Simulation summary

rev-vdW-DF2 predicts that In2S2Se (R-3m) (remark: without LO-TO splitting) has a highest phonon wavenumber at q = 0 (without LO–TO splitting) of 273 cm⁻¹. PBEsol predicts that TaRhCu4 (F-43m) (remark: without LO-TO splitting) has a highest phonon wavenumber at q = 0 (without LO–TO splitting) of 401 cm⁻¹. PBEsol predicts that tetragonal LaWO₄ (I4₁/a) has an enthalpy of formation of -2.7 eV/atom. r²SCAN gives rhombohedral MgZn₆S₇ (R3m) an average electron effective mass of 0.20 mₑ. PBEsol predicts that tetragonal Gd₆Cu₂ZnAg₃ (I4mm) has an isotropic aggregate VS of 1.705 km/s and a Debye temperature derived from elastic moduli of 202.2 K. HLE17 gives trigonal HfZr₂Se₆ (P3̄1c) (under biaxial strain of +2% in the (0001) plane) an average electron effective mass of 0.73 mₑ. rev-vdW-DF2 gives tetragonal YGaO₃ (P4mm) an enthalpy of formation of -2.8 eV/atom. MACE-MPA-0 (machine-learned potential) gives trigonal Cd₃Be₅S₄Se₄ (P3m1) a lowest ω_opt(Γ) (< 0 if imaginary) of 16.02 cm⁻¹. r²SCAN predicts that orthorhombic Al₈N₂P₄SbAs (Fmm2) (+4.5% [001] uniaxial strain, lateral dimensions fixed) (remark: doubtful) has a ΔE vs. the undeformed cell of 14.28 meV/atom. PBEsol gives monoclinic Cu₃AgCd₂Si₂Se₄Te₄ (C2) an enthalpy of formation of -0.2 eV/atom. MACE-MPA-0 (machine-learned potential) predicts that K2NiCoH6 (P-3m1) has a compression modulus of 31 GPa. PET-OMat-S (machine-learned potential) predicts that triclinic Mo₂RuTe₄ (P1̄) has a lowest ω_opt(Γ) (< 0 if imaginary) of 66.55 cm⁻¹. r²SCAN gives trigonal In₂Al₄PSb₅ (P3m1) (cell parameters taken from In₂Ga₄PSb₅) an onset energy of strong light absorption (abs. coeff. 10/μm) of 2.374 eV, a reflectivity at 589 nm of 35.35 %, a refractive index at 589 nm of 3.917, an absorption index k at 589 nm of 0.241, a refractive index at 193 nm of 0.946 and an absorption index k at 193 nm of 2.359. LDA predicts that tetragonal TiNiCo₂ (P4/mmm) has a magnetic moment per atom of 0.3 μ_B/atom. LDA gives tetragonal magnesium metaborate (I4/m) (remark: doubtful) a directionally averaged hole effective mass (harmonic mean) of 3.659 mₑ. PET-OMAD-S (machine-learned potential) predicts that monoclinic Ga₄NP₂As (Pm) has a Voigt–Reuss–Hill shear modulus of 48.01 GPa, a Young's modulus (Voigt–Reuss–Hill average) of 121.7 GPa, a Voigt-Reuss-Hill Poisson ratio ν_VRH of 0.267, a hardness (Vickers, empirical estimate) of 7.249 GPa, a polycrystalline P-wave velocity of 5.546 km/s and an isotropic aggregate VS of 3.125 km/s. LAK predicts that monoclinic PtNiCu₃Al₅ (Cm) has an average DOS within approximately ±0.2 eV of the Fermi level of 0.274 states/eV per atom. r²SCAN+D3(BJ) predicts that SrBi2S4 (Cmcm) has a theoretical direct band gap of 1.299 eV. PET-OMat-S (machine-learned potential) gives orthorhombic Ca₃VN₃ (Cmcm) a V/N of 16 Å3/atom. As measured, Ca3VN3 (Cmcm) has a volume of 16.04 Å³/atom (diffraction). DD-r²SCANH predicts that rhombohedral Zn₂HfSnO₆ (R3) has a theoretical direct band gap of 5.012 eV. BEEF-vdW predicts that cubic RhCo₂ (Fd3̄m) has an average DOS within approximately ±0.2 eV of the Fermi level of 1.181 states/eV per atom, a spin polarization P close to the Fermi level of -80.33 %, a Voigt–Reuss–Hill shear modulus of 86.41 GPa, a Young's modulus (Voigt–Reuss–Hill average) of 226.7 GPa, a C11 of 303.4 GPa and a C12 of 149.1 GPa. LDA predicts that tetragonal V₅Ru₃ (P4/mmm) (under biaxial strain of +1.5% in the (001) plane) has an average DOS within approximately ±0.2 eV of the Fermi level of 1.139 states/eV per atom. r²SCAN-L predicts that TiPt2Se5Te (P3m1) has an average DOS within approximately ±0.2 eV of the Fermi level of 0.228 states/eV per atom. LDA gives rhombohedral W₂ZnC (R3̄m) a theoretical Eg of 0.0 eV. r²SCAN+D4 gives monoclinic C₂As₂F₁₂N₂Te₄ (P2₁/c) (at a pressure of 4 GPa) a theoretical Eg of 1.5 eV. r²SCAN+rVV10 predicts that monoclinic Ni₄AgPdSn₈ (C2/m) (under biaxial strain of -1% in the (001) plane) has an average DOS within approximately ±0.4 eV of the Fermi level of 0.321 states/eV per atom, a ΔE vs. the undeformed cell of 2.176 meV/atom and an avg. in-plane stress (+ = tension) of -1.855 GPa. PBEsol predicts that rhombohedral La₂Pd (R3̄m) has a volumetric mass density of 7.085 g/cm³, an average nearest-neighbor distance of 2.924 angstrom, an a of 4.380 angstrom, a length of lattice vector c of 16.26 angstrom and a mean distance between the palladium site and the 6 closest atoms of 2.924 angstrom. PBEsol+SOC predicts that TiFeNi2 (I4/mmm) has an average DOS within approximately ±0.2 eV of the Fermi level of 0.688 states/eV per atom, a maximum local spin moment of 2.101 μB and a largest magnitude of the atomic orbital moment μL of 0.062 μB. MACE-MPA-0 (machine-learned potential) gives monoclinic Lu₄AsSb₂Bi (P2/m) a lowest ω_opt(Γ) (< 0 if imaginary) of 44.27 cm⁻¹. PET-MAD-S 1.6 (machine-learned potential) gives tetragonal Cs₂TeAt₆ (I4/mmm) a compression modulus of 7 GPa. BLYP predicts that triclinic Mg₄ZnSSe₄ (P1) (-3% uniaxial strain parallel to [001]) has a theoretical Eg of 2.6 eV. r²SCAN predicts that CuAg3Hg2Si2S8 (P1) (at 1 GPa) has an average electron effective mass of 0.20 mₑ.